[G0W0@r²SCAN] AsNaSn (P6₃mc), start: r²SCAN: least direct gap by G0W0 from r2SCAN = 1.25 eV, excess of the least direct gap over the band gap by G0W0 from r2SCAN = 0.28 eV [experiment: smallest direct gap 0.76 eV (powder, diffuse reflectance)]
[G0W0@r²SCAN] NaYS2 (R-3m): least direct gap by G0W0 from r2SCAN = 4.91 eV, excess of the least direct gap over the band gap by G0W0 from r2SCAN = 0.89 eV